Computed values

Experiment gives NaTaO3 (Pm-3m) a volume of 12.15 Å³/atom (diffraction).
Task: estimate the r2SCAN+SOC result for cubic NaTaO3 (Pm-3m).
Answer: volume 12.3 Å³/atom

Q: What does GGA-PBEsol give for A-type yttria (P-3m1, trigonal) ((0001) plane strained biaxially by -0.5%)?
A: The hole mass (harmonic mean over directions) is 0.869 m_e.